First-principles data

1. MoNbTaW (P4mm): SevenNet-0 (machine-learned potential) shear modulus (Hill average) 38.32 GPa, Young's modulus (Hill average) 109.1 GPa, elastic constant C11 296.1 GPa, elastic constant C12 211.3 GPa, elastic constant C13 207.2 GPa, elastic constant C33 297.6 GPa [measured: MoNbTaW (alloy, Im-3m): Young's modulus 220 GPa (296 K, static compression test)]
2. S2Se2TiZr (P2/m): r2SCAN+D3(BJ) lattice constant a 5.962 Å, lattice constant b 3.595 Å, lattice constant c 6.241 Å, density 4.484 g/cm³, mean distance to the nearest neighbour 2.507 Å, mean distance from S to its 3 nearest neighbours 2.486 Å
3. Sc5Co4Cu (P4/mmm): PET-OMat-S (machine-learned potential) (remark: without LO-TO splitting) highest zone-center phonon 303 cm-1
4. Sc3ZnAl2 (P4/mmm): hybrid DFT (HSE06) (remark: without LO-TO splitting) highest zone-center phonon 286 cm-1
5. cubic perovskite O3PbTi: TPSS calculated smallest direct gap 1.647 eV
6. ScGaAlN3 (Imm2), at 2.5 GPa: DFT (LDA) volume 9.4 Å³/atom
7. Mo2Ta3 (R-3m): HISS calculated band gap 0.00 eV
8. Sr2CaInN (P4/mmm): WC (remark: without LO-TO splitting) highest zone-center phonon 289 cm-1
9. BaMo2O8Sr (Pm), biaxially strained by +0.8% in the (100) plane: DFT (PBEsol) lowest optical phonon at the zone centre (negative if imaginary) 41.60 cm⁻¹
10. Au2CaGeS4 (I222): DFT (PBEsol) (remark: doubtful: it relaxed to a cell whose proportions differ from the given one's by over 8%) electron effective mass 0.30 m_e
11. NiSi4Ta (R-3m): DFT (r2SCAN) elastic constant C33 352.8 GPa, elastic constant C44 102.3 GPa, Poisson's ratio (Hill average) 0.291, longitudinal speed of sound in a polycrystal 6.364 km/s, transverse speed of sound in a polycrystal 3.456 km/s, elastic Debye temperature 468.4 K
12. V3Mo2Ru (P4/mmm): DFT (PBEsol) resistivity at 300 K 10.3 μΩ cm